How well do first-principles methods describe CdIn2S4 (Fd-3m)?

### Bulk modulus
| source | value | notes |
|---|---|---|
| lab | 78 GPa | powder, high-pressure X-ray diffraction |
| PET-OMat-S (machine-learned potential) | 63.14 GPa | calculated |
| PBEsol | 72.49 GPa | calculated |
| r²SCAN | 73.5 GPa | calculated |
| r2SCAN+rVV10 | 77 GPa | calculated |

### Debye temperature
| source | value | notes |
|---|---|---|
| lab | 480 K | 200 K, calorimetric, effective value from heat capacity at this temperature |
| r²SCAN | 265 K | calculated |
| PBEsol | 257.9 K | calculated |
| PET-OMat-S (machine-learned potential) | 250.4 K | calculated |